First-principles data

[MACE-MPA-0 (machine-learned potential)] Hg2MgS3 in Cc, +3.6% uniaxial strain along [010]: average volume per atom = 26.0 A^3/atom
[PET-MAD-S 1.6 (machine-learned potential)] V2ZrSrO8 in P-3m1: isotropic shear modulus μ (Hill approximation) = 28.40 GPa, polycrystalline Young's modulus (Hill) = 75.64 GPa, elastic stiffness constant C11 = 132.3 GPa, elastic stiffness constant C12 = 70.15 GPa, elastic stiffness constant C13 = 42.40 GPa, elastic stiffness constant C33 = 110.2 GPa
[r2SCAN] Sr2AlO3H in I4mm, at 12 GPa: theoretical minimum direct energy gap = 5.109 eV
[r²SCAN+rVV10] PbNb2O6 in C2/m: formation energy from the elements = -2.62 eV atom⁻¹
[DSH] BiInS3 in Pnma: theoretical band gap Eg = 2.55 eV [expt.: BiInS3 (Pnma): band gap 1.3 eV (film, 500 nm, optical absorption)]
[PET-MAD-S 1.6 (machine-learned potential)] HfNb2Mo in Immm: average volume per atom = 18.5 A^3/atom
[PBEsol] ordered Na0.5Cs0.5LaTe2 in P2/m, on the lattice of NaLa2TlTe4: lowest zone-center optical phonon frequency (negative if imaginary) = 31.49 1/cm
[PBEsol] RhAsSe in P213, -0.75% biaxial strain in the (111) plane: lowest zone-center optical phonon frequency (negative if imaginary) = 123.7 1/cm, average high-frequency dielectric constant = 20.94, polarization-averaged long-wavelength refractive index = 4.576
[r2SCAN] Zr2Hf2N3 in I4/mmm: formation energy from the elements = -1.67 eV atom⁻¹
[GAM] AuSr2Sb in P4/mmm: bulk elastic modulus = 30 GPa
[PBEsol] Tl2VF4 in I4/mmm: lowest zone-center optical phonon frequency (negative if imaginary) = 29.92 1/cm
[PBEsol] GaCdSbTe in R3m, +2.25% biaxial strain in the (0001) plane, other dimensions held: lowest zone-center optical phonon frequency (negative if imaginary) = 34.60 1/cm